Simulation summary

Compound & Symmetry & observed & Functional & ΔH$_{f}$ [eV/atom] \\
\hline
BiZnO3 & R3 & - & DFT-r2SCAN & -1.2 \\
ilmenite-type TiCoO$_{3}$ & - & formation enthalpy = -291.5 kcal/mol, or -2.528 eV/atom (298 K) & r²SCAN+rVV10 & -2.5 \\
Pb2OSe & Pmmn & - & DFT-r2SCAN & -0.9 \\
zvyagintsevite (PbPd$_{3}$) & - & formation enthalpy = -118 kJ/mol (give or take 0.032, by direct synthesis calorimetry) & DFT-r2SCAN & -0.3 \\
2H-CdI2 & P-3m1 & formation enthalpy = -203 kJ/mol, or -0.701 eV/atom (CdI2 type) & r²SCAN+rVV10 & -0.7 \\
intermetallic Ni$_{7}$Ir$_{3}$ & C2/m & - & DFT-r2SCAN & 0.0 \\
barium cadmium bismuth antimonide (Ba$_{3}$Cd$_{2}$Bi$_{2}$Sb$_{2}$) & C2/m & - & r²SCAN+rVV10 & -0.9 \\
yttrium scandium nitride (YScN$_{2}$) & R-3m & - & r²SCANh & -2.0 \\
MgTeO$_{4}$ & P2$_{1}$/c & - & DFT-HSE06 & -1.6 \\
In$_{2}$GeSe & I-42d & - & r²SCAN+rVV10 & -0.3 \\
manganese germanide (Mn$_{12}$Ge$_{5}$) & I4/m & - & DFT-r2SCAN & -0.1 \\
magnesium indium sulfide (MgIn$_{5}$S$_{8}$) & F-43m & - & DFT-r2SCAN & -0.9 \\
sodium lithium zinc sulfide (NaLiZnS$_{2}$) & P3m1 & - & r²SCAN+rVV10 & -1.3 \\
Sc$_{2}$SiI$_{2}$ & R-3m & - & r²SCAN+D4 & -1.2 \\
intermetallic Ca$_{3}$Al & P6$_{3}$/m & - & DFT-r2SCAN & -0.1 \\
indium tungsten oxide (In$_{6}$WO$_{12}$) & R-3 & - & DFT-r2SCAN & -1.9 \\